Calculated properties

rhombohedral MgGeN2 (magnesium germanium nitride) [#166], (10-10) surface, 5.1 Å slab / HSE03 (remark: doubtful: the step to a band edge, which was taken from another method's bands, may not hold here) / vacuum work function 3.52 eV
Cu [Fm-3m], (110) surface, 5.0 Å film / DFT (PBEsol) / vacuum work function 4.57 eV [experimental value: work function 4.48 eV (single crystal, (110) face, photoelectric yield)]
Ta (tantalum), film with its surfaces parallel to the (111) planes, with a thickness of about 10 Å / DFT-LDA / vacuum work function 3.60 eV
rock-salt TiN [Fm-3m], (001) surface, 6.3 Å film / DFT (PBE) / vacuum work function 2.87 eV [experimental value: TiN (Fm-3m): work function 4.6 eV]
MnFe2Co [Imm2], (010) surface, 6.0 Å film / DFT (PBE) / vacuum work function 4.72 eV
HfTiC [Cmmm], (100) surface, 14.1 Å film / DFT (PBE) / vacuum work function 3.43 eV
PdNiGeSi [Pmn21], (100) surface, 5.0 Å film / DFT (PBE) / vacuum work function 4.46 eV
tetragonal RhNiAs(100) [#129], 12.4 Å slab / r2SCAN meta-GGA / vacuum work function 4.88 eV
orthorhombic Ni2GeSi(010) [#26], 17.2 Å slab / DFT (PBE) / vacuum work function 4.32 eV
Fe8S4Te3Se, isolated sheet / DFT (PBEsol) (remark: doubtful) / vacuum work function 4.85 eV
monoclinic TaTiAl8(110) [#10], 7.6 Å slab / DFT (PBE) / vacuum work function 4.17 eV
rhombohedral Li5Sn2(0001) [#166], 19.8 Å slab / DFT-LDA / vacuum work function 3.50 eV
ZrCl, S substituting for Cl in a sheet, 12.5% S / DFT (PBEsol) (remark: doubtful) / vacuum work function 4.85 eV
rock-salt indium nitride(001) [#225], 11.6 Å slab / DFT (PBEsol) (remark: doubtful) / vacuum work function 4.31 eV
CuO, (101) film, about 10 Å thick / DFT (PBEsol) / vacuum work function 5.15 eV
Sb (antimony), film with its surfaces parallel to the (0001) planes, approximately 15 Å thick, with As on the outermost Sb sites / DFT (PBEsol) / vacuum work function 4.98 eV